Within PET-MAD-S 1.6 (machine-learned potential), AsCuGa2Te2 (space group I-4m2) is found to have an average volume per atom of 25.9 A^3/atom.
Within LDA, AlGaS2Se (space group Cm) (+1% biaxial (100) strain at constant perpendicular cell length) is found to have an elastic strain energy of 1.385 meV/atom and a direction-averaged in-plane stress σip (positive for tension) of 1.003 GPa.
the zinc mercury telluride ZnHg6Te7 (space group R3m) was studied in rev-vdW-DF2 (remark: doubtful: it includes the strain energy of another functional's geometry), where its ΔEf equals -0.11 eV atom⁻¹.
the zinc selenide ZnSe (space group R3m) (+1% (0001) biaxial strain) was studied in PET-OMat-S (machine-learned potential), where its elastic strain energy equals 1.685 meV/atom and its direction-averaged in-plane stress σip (positive for tension) equals 1.145 GPa.
AsBePSn (space group I212121) was studied in PET-OMat-S (machine-learned potential), where its average volume per atom equals 21.4 A^3/atom.
Within PBEsol, Sr2AuAl (space group R3m) is found to have a ρ0λ within the basal plane of 18.40 10⁻¹⁶ Ω m², a ρλ figure of merit for c-axis transport of 21.42 10⁻¹⁶ Ω m², a Poisson's ratio νH in the Hill approximation of 0.314, a longitudinal wave velocity of the polycrystalline aggregate of 2.701 km/s, a polycrystalline transverse sound velocity of 1.407 km/s and a θD from the mean sound velocity of 144.1 K.
BaPb3O4 (space group I4mm) was studied in MACE-MPA-0 (machine-learned potential), where its ΔEf equals -1.58 eV atom⁻¹.
Within r2SCAN50, Zn2Si2As3P (space group C2) (remark: doubtful: it includes the strain energy of another functional's geometry) is found to have a ZnSiP2–ZnSiAs2 mixing energy (I-42d endmembers as reference) of 3.519 meV/atom.
Measurements on GaN (P63mc) find a highest zone-centre phonon of 692 cm⁻¹ (300 K, inelastic x-ray scattering). Within PET-OMAD-S (machine-learned potential), alpha-GaN (remark: without LO-TO splitting) is found to have a highest optical phonon frequency at Γ of 673 1/cm.
Ca2O8Si3 (space group C2/m) was studied in PBEsol (remark: doubtful), where its directionally averaged hole effective mass (harmonic mean) equals 2.319 m_0.
Within PET-OMAD-S (machine-learned potential), the iridium silicide Ir3Si2 (space group P-3m1) is found to have a ΔEf of -0.64 eV atom⁻¹.
the Mg-Ag-In-Al compound MgAgInAl (space group Cm) (keeping the MgAgInGa lattice) was studied in PBEsol, where its average nearest-neighbor distance ⟨dNN⟩ equals 2.753 Å and its mean bond length between the Al site and its 10 nearest neighbours equals 2.899 Å.
Within PBEsol, CuPt-ordered AsGa2P (space group R3m) is found to have an elastic tensor component C33 of 158.2 GPa, an elastic tensor component C44 of 42.52 GPa, a Poisson's ratio νH in the Hill approximation of 0.240, an empirically estimated Vickers hardness of 7.236 GPa, a longitudinal wave velocity of the polycrystalline aggregate of 5.423 km/s and a polycrystalline transverse sound velocity of 3.170 km/s.
Within PBEsol, the Ca-Au-Cu compound CaAuCu4 (space group F-43m) is found to have a softest optical mode frequency at q = 0 (negative if unstable) of 79.05 1/cm, an electron-phonon coupling constant λ of 0.273 and an electron MFP at 300 K of 11.80 nm.
Within HSE06, Ga2In2S5Se (space group C2) is found to have a calculated band gap of 0.98 eV.
Within PBEsol, the gold selenide Au2Se (space group P-3m1) is found to have a density of states within about 0.2 eV of the Fermi energy of 0.528 states/eV per atom and an average band velocity magnitude at EF of 9.004 10⁵ m/s.
the Pt-Pb compound PtPb (space group P63/mmc) was studied in LDA, where its density of states within about 0.4 eV of the Fermi energy equals 0.451 states/eV per atom.
Within r2SCAN, the Zr-Pt-Ag-Au compound Zr8Pt2AgAu (space group I4/mmm) (-2.4% biaxial (100) strain at constant perpendicular cell length) (remark: without LO-TO splitting) is found to have a highest optical phonon frequency at Γ of 248 1/cm.
Within r2SCAN, AlPSeZn (space group R3m) is found to have an average volume per atom of 21.4 A^3/atom.
Within N12, As3In4Sb (space group R3m) is found to have an average volume per atom of 29.7 A^3/atom.
Within HSE06+D3(BJ), MoNbS3Se (space group P3m1) is found to have a density of states within about 0.2 eV of the Fermi energy of 0.357 states/eV per atom, a modulus of rigidity (Hill average) of 44.25 GPa, an E_VRH of 109.5 GPa, an elastic tensor component C11 of 227.3 GPa, an elastic tensor component C12 of 60.18 GPa and an elastic tensor component C13 of 10.97 GPa.
BiMg2O6Sb (space group R-3) was studied in r2SCAN+rVV10, where its ΔEf equals -2.06 eV atom⁻¹.
the strontium zinc fluoride SrZn2F6 (space group P-31m) was studied in PBEsol (remark: without LO-TO splitting), where its highest optical phonon frequency at Γ equals 438 1/cm.
the Ta-Ru-Ni-Al compound TaRuNiAl (space group P4mm) was studied in MACE-MPA-0 (machine-learned potential) (remark: doubtful: it relaxed to a cell whose proportions differ from the given one's by over 8%), where its modulus of rigidity (Hill average) equals 76.37 GPa, its E_VRH equals 203.8 GPa, its elastic tensor component C11 equals 292.1 GPa, its elastic tensor component C12 equals 163.9 GPa, its elastic tensor component C13 equals 168.4 GPa and its elastic tensor component C33 equals 263.2 GPa.
the strontium telluride Sr4Te3 (space group R-3m) (+2% uniaxial deformation along [11-20], cell otherwise fixed) was studied in PBEsol (remark: without LO-TO splitting), where its highest optical phonon frequency at Γ equals 145 1/cm.
Within HSE06, CaYIr2Ga (space group Imm2) (remark: without LO-TO splitting) is found to have a highest optical phonon frequency at Γ of 235 1/cm.
Mo2Cr3Fe (space group R-3m) was studied in HSE06, where its calculated band gap equals 0.00 eV.
Zr3RuCd2 (space group P4/mmm) was studied in r2SCAN+D3(BJ), where its calculated band gap equals 0.00 eV.
the lithium silver gallium oxide LiAg2Ga3O6 (space group C2/m) was studied in AM05 (remark: doubtful: it includes the strain energy of another functional's geometry), where its ΔEf equals -1.51 eV atom⁻¹.
the Cr-Ru-In compound CrRu2In (space group R-3m) was studied in PBEsol+DMFT (remark: not the ground state), where its maximum long-time d-shell magnetic moment in the paramagnetic phase equals 1.962 μB, its maximum short-time (τ = 0) d-shell moment equals 2.663 μB and its quasiparticle mass renormalization equals 2.839.
Within HSE06, the potassium sodium copper selenide KNaCu2Se2 (space group P-3m1) (remark: without LO-TO splitting) is found to have a highest optical phonon frequency at Γ of 192 1/cm.
the magnesium zinc oxide MgZn2O3 (space group Imm2) was studied in PBEsol, where its average volume per atom equals 11.8 A^3/atom.